Ac1 Na1 O1 Te1 in P4/nmm was studied in r2SCAN+rVV10, where its bulk modulus B equals 52 GPa.
Within r2SCAN, LiGaAlSbO6 in Pna21 is found to have a bulk modulus B of 138 GPa.
Ga3 Ni2 Sb1 in R3m was studied in r2SCAN, where its bulk modulus B equals 111 GPa.
Within r2SCAN, Ca2 Ge4 Ti3 in P21/c is found to have a bulk modulus B of 89 GPa.
Al1 Cl18 In1 Lu1 Tl3 in P21212 was studied in r2SCAN+rVV10, where its bulk modulus B equals 13 GPa.
Within r2SCAN, Hf2 Mg1 N2 in R-3m is found to have a bulk modulus B of 159 GPa.
Within r2SCAN+rVV10, francium oxide in R-3m is found to have a bulk modulus B of 15 GPa.
Hf1 In1 N11 O7 Ti4 Zn12 in Pc was studied in r2SCAN, where its bulk modulus B equals 147 GPa.
Within r2SCAN, Be1 K2 S4 Si1 in P2/c is found to have a bulk modulus B of 21 GPa.
Al2 Re3 Si4 in Fmmm was studied in r2SCAN, where its bulk modulus B equals 231 GPa.
Within r2SCAN, Th8GeSi7 in Cm is found to have a bulk modulus B of 97 GPa.
Within r2SCAN, Hf9 N12 Na2 in C2/m is found to have a bulk modulus B of 133 GPa.
Within r2SCAN+U, Cu3 Nb2 O12 Ti2 in Pn-3 is found to have a bulk modulus B of 229 GPa.
Within r2SCAN, B2 zirconium cobalt in Pm-3m is found to have a bulk modulus B of 133 GPa. Experimentally, ZrCo (Pm-3m) has a bulk modulus of 140 GPa (polycrystal, 296 K, ultrasonic).
As2 Cs5 Ni1 in P-3m1 was studied in r2SCAN, where its bulk modulus B equals 9 GPa.
Within r2SCAN, B8 Li1 Mo3 in C2/m is found to have a bulk modulus B of 272 GPa.
Within r2SCAN+rVV10, F20 O5 Te4 W1 in P-1 is found to have a bulk modulus B of 15 GPa.
Within r2SCAN+rVV10, CuPt-ordered InGaP2 in R3m is found to have a bulk modulus B of 78 GPa.
Within r2SCAN+rVV10, Cu4 K2 Sn4 Y3 in R-3m is found to have a bulk modulus B of 23 GPa.
ordered Hf1.5Ti0.5ON2 in Ibca was studied in r2SCAN, where its bulk modulus B equals 228 GPa.
Within r2SCAN, Li3Ag2AuGa6O12 in C2/m is found to have a bulk modulus B of 149 GPa.
Au1 Pt2 Sn2 Te2 in P-3m1 was studied in r2SCAN, where its bulk modulus B equals 52 GPa.
Zr8Ge8Sb2AsTe5 in P1 was studied in r2SCAN, where its bulk modulus B equals 93 GPa.
Pd1 S4 Zr2 in C2/m was studied in r2SCAN, where its bulk modulus B equals 63 GPa.
B2 C1 Co4 Y1 in Cmmm was studied in r2SCAN, where its bulk modulus B equals 175 GPa.
Nb3 S3 Se1 in P63/m was studied in r2SCAN+rVV10, where its bulk modulus B equals 90 GPa.
Within r2SCAN+rVV10, Be2 Cs2 Te4 Zn1 in Ibam is found to have a bulk modulus B of 25 GPa.
SrLaAlO4 in P42/nmc was studied in r2SCAN, where its bulk modulus B equals 157 GPa.
Ni13 V3 Zn2 in Cmmm was studied in r2SCAN, where its bulk modulus B equals 216 GPa.
Within r2SCAN, BaCePd2 in Pmmn is found to have a bulk modulus B of 33 GPa.
Al7 Ca6 Cu16 in Fm-3m was studied in r2SCAN, where its bulk modulus B equals 81 GPa.
Within r2SCAN, Be1 Co1 Ni1 Si1 in P21 is found to have a bulk modulus B of 198 GPa.